formula  symmetry  case  theory  remark  volume [Å3/atom]  measured
Rh2FeS4  P-1, #2  uniaxial [001] strain of +2%  PBEsol  -  14.8  -
InPd4Co  Cmmm, #65  -  r2SCAN+rVV10  -  15.0  -
Hf3MgN  Pm-3m, #221  -  MS0  -  17.4  -
Cu2Ga4S6IBr  P1  at 6 GPa  HSE06  -  20.2  -
Pb2InYO7  Imma, #74  -  r2SCAN  -  13.5  -
WC-type molybdenum monocarbide  -  -  LDA  -  10.0  -
AgZrMg2  I4/mmm, #139  -  PBEsol  -  19.9  -
CrMn2ZnO6  R3, #146  -  PBEsol  -  9.5  -
Pt5Au3  R-3m  -  r2SCAN  -  16.1  -
Ga4NP3  P3m1, #156  under 3 GPa pressure  PBEsol  -  17.3  -
GeZrO3  R3m  -  HSE06  doubtful: two programs disagree under PBEsol  14.3  -
MgCaGe  P-62m, #189  -  SOGGA11  -  24.9  -
AgBGeSe4  I-4  -  PBEsol+D3(BJ)  -  21.7  -
Al5CoNi4  P4/mmm, #123  -  PBEsol  -  11.6  -
Sc4Sb2SiP  P-3m1, #164  -  HISS  -  22.3  -
PbSn3O8  Pm, #6  +2% biaxial strain parallel to (001)  PBEsol  -  12.2  -
Cu2Y2Mg  P4/mbm, #127  -  PET-OMat-S (machine-learned potential)  -  21.6  volume = 21.76 Å³/atom (diffraction)
IrSBr  Pmmn, #59  -  r2SCAN+D3(BJ)  -  22.0  -
C4H4O2  P21, #4  +2% biaxial strain parallel to (001)  r2SCAN+D3(BJ)  -  10.0  unstrained C4H4O2 (P21): volume = 10.37 Å³/atom (118 K, diffraction)
PtZrSnSe6  P312  -  rev-vdW-DF2  -  25.4  -
Co2La2CSi2  C2/m, #12  -  PET-OMat-S (machine-learned potential)  -  17.7  -
Lu2BiO2  I4/mmm  at 16 GPa  PET-OMat-S (machine-learned potential)  -  16.4  -
Hf3W2C5  R-3m, #166  -  r2SCAN  -  11.5  -
SRO  P63mc, #186  under 15 GPa pressure  HSE06  -  11.7  SrRuO3 (Pnma) at ambient pressure: volume = 12.08 Å³/atom (diffraction)
GeClF3  Cmc21  at 3 GPa  LDA  -  14.5  -
VTa3C4  Pm-3m, #221  -  PBEsol  -  10.5  -
Ga2Rh  Fm-3m, #225  -  rSCAN  -  16.6  -
Nb3GaC2  P63/mmc  -  PBEsol  -  13.1  -
C2ClNO  P-1, #2  -  rev-vdW-DF2  -  17.2  -
RhBaO6I  P312, #149  under 10 GPa pressure  r2SCAN+rVV10  -  13.9  -
strontium copper oxychloride  I4/mmm, #139  -  LDA  -  16.5  volume = 17.63 Å³/atom (diffraction)
cubic cesium lead trichloride  -  uniaxial [110] strain of +1%  PBEsol  -  35.6  unstrained CsPbCl3 (Pm-3m): volume = 35.22 Å³/atom (diffraction)